Formula, Symmetry, System, experiment, Theory, Remark, Result
Ta3Ir5, Amm2, P = 12 GPa, -, GGA-PBEsol, -, frequency of the lowest Γ-point optical mode (negative values denote imaginary frequencies) 95.04 cm-1
Na3HCl2, P-3m1, -, -, GAM, -, bulk modulus K 22 GPa
La3Sn, I4/mmm, -, -, PET-OMAD-S (machine-learned potential), -, bulk modulus K 44 GPa
H5NCl2, Imm2, P = 8 GPa, -, HSE06+D3, -, lattice parameter a 5.083 Å; b 5.252 Å; lattice constant c 6.350 Å; density ρ 1.762 g/cm^3; avg. NN distance r_NN 1.205 Å; min. H–1NN distance 1.024 Å
Ca2CuO3, Immm, -2% strain applied along the [100] axis, "unstrained Ca2CuO3 (Immm): highest zone-centre phonon = 670 cm⁻¹ (powder, FTIR transmission)", HSE, without LO-TO splitting, ω_max(Γ) 645 cm-1
Hf2ZrCuN, P4/mmm, with the lattice vectors of Hf2ZrAgN, -, r²SCAN, -, "electronic density of states near the Fermi level (within about 0.2 eV) 0.430 states/eV per atom; direction-averaged ω_p 4.020 eV; unscreened plasma energy in the basal plane 3.931 eV; bare c-axis plasma frequency ω_p,c 4.192 eV; bulk resistivity × MFP, directional mean 15.62 10⁻¹⁶ Ω m²; basal-plane ρλ 16.09 10⁻¹⁶ Ω m²"
γ-Ni2SiO4, -, (110)-plane biaxial strain: -1.6%, -, SevenNet-0 (machine-learned potential), -, strain energy per atom 4.711 meV per atom; ⟨σ_∥⟩ (tension positive) -5.038 GPa
Mg2Zn3Al, R-3m, (0001)-plane biaxial strain: +1.6%, -, HSE, -, electronic density of states near the Fermi level (within about 0.2 eV) 0.290 states/eV per atom; strain energy per atom 1.957 meV per atom; ⟨σ_∥⟩ (tension positive) 0.414 GPa
LiPd2Cu9, P-3m1, -, -, r2SCAN+rVV10, -, calculated E_gap 0.00 eV
BaMg2SeS2, Immm, -, -, r²SCAN, -, maximum distance from S to its first-shell neighbors 2.638 Å
NbGaCl6, R-3, -, -, optB88-vdW, -, formation energy per atom -1.39 eV per atom
CrGe, P213, "+1.5% biaxial strain in the (001) plane, other dimensions held", -, rev-vdW-DF2+SOC, -, total magnetic moment per atom 0.52 μ_B/atom
LiYCu4, F-43m, -, -, HSE, -, calculated E_gap 0.00 eV
Pt3Pd3GeSi2, P-62m, -, -, GGA-PBEsol, -, frequency of the lowest Γ-point optical mode (negative values denote imaginary frequencies) 48.16 cm-1
NaTlSe2S, Cm, -, -, rSCAN, -, mean atomic volume 28.3 Å3/atom
MgCd4Hg3Te8, P3m1, -, -, GGA-PBEsol, doubtful: the gap is so narrow that the bands may be crossed or inverted, calculated E_gap 0.05 eV
HfZrCN, Pmn2_1, -, -, PET-MAD-S 1.6 (machine-learned potential), -, Voigt–Reuss–Hill shear modulus 128.8 GPa; aggregate Young's modulus Y (VRH) 323.1 GPa; Poisson's ratio ν_H in the Hill approximation 0.254; aggregate compressional wave velocity V_P 6.415 km s⁻¹; v_t (polycrystal) 3.684 km s⁻¹; elastic Debye temperature θ_D 519.0 K
SbScO3, R3m, -, -, PBEsol+SOC, -, effective mass of electrons 0.60 mₑ
CdZnSeTe, R3m, -, -, HSE, -, mean atomic volume 29.0 Å3/atom
AuCrO2, P6_3/mmc, -, -, HSE, not the ground state, total magnetic moment per atom 0.75 μ_B/atom
Ba3S2Se, P-3m1, -, -, GGA-PBEsol, -, static relative permittivity 14.5
VAu4, I4/m, -, "ordered moment = 1 μB (for V, pulsed-field magnetization)", BEEF-vdW, not the ground state, electronic density of states near the Fermi level (within about 0.2 eV) 0.986 states/eV per atom; near-E_F spin polarization 63.61 %; largest atomic spin magnetic moment 2.243 μ_B
Ga2AlN3, P3m1, +3% uniaxial strain along [0001], -, rVV10, -, mean atomic volume 11.8 Å3/atom
B2 WMo, Pm-3m, -, -, GAM, -, formation energy per atom -0.01 eV per atom
InAl4P5, I-4, -, -, HSE, -, frequency of the lowest Γ-point optical mode (negative values denote imaginary frequencies) 115.6 cm-1
Si5C, P3m1, at 2 GPa, -, HSE, -, frequency of the lowest Γ-point optical mode (negative values denote imaginary frequencies) 105.3 cm-1
KHg2AlS4, I222, at 1.5 GPa, -, GGA-PBEsol, -, static relative permittivity 11.1
CaY2TiO6, R3, with the lattice vectors of CaIn2TiO6, -, HSE, -, calculated minimum direct band gap 5.505 eV
SbNO, Cc, "+1% (001) biaxial strain, out-of-plane dimension fixed", -, HSE, -, calculated minimum direct band gap 3.078 eV; strain energy per atom 0.760 meV per atom; ⟨σ_∥⟩ (tension positive) 0.582 GPa
PdNi2AgSn2, Cmmm, "+2.4% (100) biaxial strain, out-of-plane dimension fixed", -, HSE12s, -, calculated E_gap 0.00 eV
LaPt2Si, R-3m, -, -, PET-OMAD-S (machine-learned potential), without LO-TO splitting, ω_max(Γ) 309 cm-1
HfSnGe2O8, I-4, -, -, GGA-PBEsol, -, static relative permittivity 18.3